{"compound": "rhombohedral SnCdPb₂S₄", "space_group": "R3̄m", "system": "at the lattice parameters of Pb₂CdSnSe₄", "method": "r²SCAN", "computed band gap [eV]": 0.85}
{"compound": "Y6O6TeS2", "space_group": "P-31m", "method": "MACE-MPA-0 (machine-learned potential)", "shear modulus (Hill average) [GPa]": 54.03, "Young's modulus (Hill average) [GPa]": 136.1, "elastic constant C11 [GPa]": 155.3, "elastic constant C12 [GPa]": 61.46, "elastic constant C13 [GPa]": 58.50, "elastic constant C33 [GPa]": 182.5}
{"compound": "cubic Zr₃As₄", "space_group": "I4̄3d", "method": "SCAN", "density of states within about 0.4 eV of the Fermi level [states/eV per atom]": 0.212}
{"compound": "Hf2TiTe6", "space_group": "C2/m", "method": "rev-vdW-DF2", "density [g/cm³]": 7.507, "mean distance to the nearest neighbour [Å]": 2.829, "lattice constant a [Å]": 14.91, "lattice constant b [Å]": 3.870, "lattice constant c [Å]": 9.434, "β of the conventional cell [°]": 107.9}
{"compound": "rhombohedral In₂ZnAg", "space_group": "R3̄m", "method": "r2SCAN+D4", "density of states within about 0.2 eV of the Fermi level [states/eV per atom]": 0.306}
{"compound": "orthorhombic ordered Sc₀.₂Al₀.₈N", "space_group": "Immm", "system": "ε_biax = -3.6% in the (001) plane, all other strains zero", "experiment": "Sc0.2Al0.8N (wurtzite, P63mc): band gap 5.4 eV (film, optical absorption)", "method": "HSE06", "computed band gap [eV]": 2.76}
{"compound": "BeMg2Se2Te", "space_group": "P3m1", "method": "LDA", "computed smallest direct gap [eV]": 2.135}
{"compound": "tetragonal NaMgRbTe₂", "space_group": "I4̄m2", "method": "PBEsol", "computed smallest direct gap [eV]": 1.857}
{"compound": "trigonal Al₃B₃N₃SbP₂", "space_group": "P31m", "system": "ε_biax = +1.5% in the (0001) plane, all other strains zero", "method": "DD-r2SCANH", "onset of strong absorption (10 per μm) [eV]": 3.338, "reflectance at 589 nm [%]": 23.93, "refractive index at 589 nm": 2.915, "extinction coefficient at 589 nm": 0.044, "refractive index at 193 nm": 2.490, "extinction coefficient at 193 nm": 1.702}
{"compound": "orthorhombic Ni₃Pt₂CoFe₂", "space_group": "Pmmm", "system": "under uniaxial strain of -0.75% in the [100] direction", "method": "EAM (force field)", "energy relative to the unstrained cell [meV/atom]": 0.126, "uniaxial stress, positive in tension [GPa]": -0.443}
{"compound": "monoclinic Rh₄Y₃CeP₄", "space_group": "C2", "system": "biaxial ε∥ = -1%, (001) plane", "method": "PBEsol", "remark": "doubtful: the average over energy may be far from the value at the Fermi level itself, and can even change the other way", "density of states within about 0.4 eV of the Fermi level [states/eV per atom]": 0.912}
{"compound": "orthorhombic Co₄NbB₂", "space_group": "Cmmm", "system": "ferromagnetic configuration", "method": "BEEF-vdW", "remark": "doubtful: it includes the strain energy of another functional's geometry", "energy of formation [eV per atom]": -0.28}
{"compound": "rhombohedral SnMnInTlI₆", "space_group": "R3", "method": "LDA", "net moment [μB per atom]": 0.50}
{"compound": "monoclinic C₃H₅AuClN", "space_group": "P2₁/m", "method": "rVV10", "volume [Å³ per atom]": 12.1}
{"compound": "monoclinic Al₂Te₅", "space_group": "C2/c", "method": "rev-vdW-DF2", "remark": "doubtful: it includes the strain energy of another functional's geometry", "energy of formation [eV per atom]": -0.31}
{"compound": "CaSbO3", "space_group": "C2/m", "method": "LDA", "energy of formation [eV per atom]": -2.34}
{"compound": "trigonal ordered Sn₀.₈Ge₀.₂S₀.₈Se₁.₂", "space_group": "P3m1", "method": "r2SCAN+D3(BJ)", "volume [Å³ per atom]": 24.2}
{"compound": "cubic GeC₂N₄", "space_group": "Pn3̄m", "method": "HSE06", "remark": "doubtful: two programs disagree under PBEsol", "mean distance from the Ge site to its 4 nearest neighbours [Å]": 1.765}
{"compound": "FePt3Ni12", "space_group": "P4/mmm", "system": "on the lattice of FeCo3Ni12", "method": "PBEsol", "mean distance to the nearest neighbour [Å]": 2.422, "mean distance from the Pt site to its 12 nearest neighbours [Å]": 2.471}
{"compound": "tetragonal Au₇W", "space_group": "I4/mmm", "method": "r²SCAN", "density of states within about 0.2 eV of the Fermi level [states/eV per atom]": 0.541}
{"compound": "tetragonal Cu₂NbTi₃", "space_group": "P4/mmm", "method": "PBEsol", "volume [Å³ per atom]": 14.9}
{"compound": "trigonal HfTiScN", "space_group": "P3̄m1", "method": "r²SCAN", "bulk modulus [GPa]": 127}
{"compound": "FeNi5", "space_group": "Cmmm", "system": "+4.5% uniaxial strain along [001]", "method": "r²SCAN", "net moment [μB per atom]": 1.08}
{"compound": "orthorhombic SnCdPb₂Te₄", "space_group": "Cmmm", "method": "r²SCAN", "reflectance at 589 nm [%]": 59.20, "refractive index at 589 nm": 5.728, "extinction coefficient at 589 nm": 3.301, "refractive index at 193 nm": 1.421, "extinction coefficient at 193 nm": 1.482}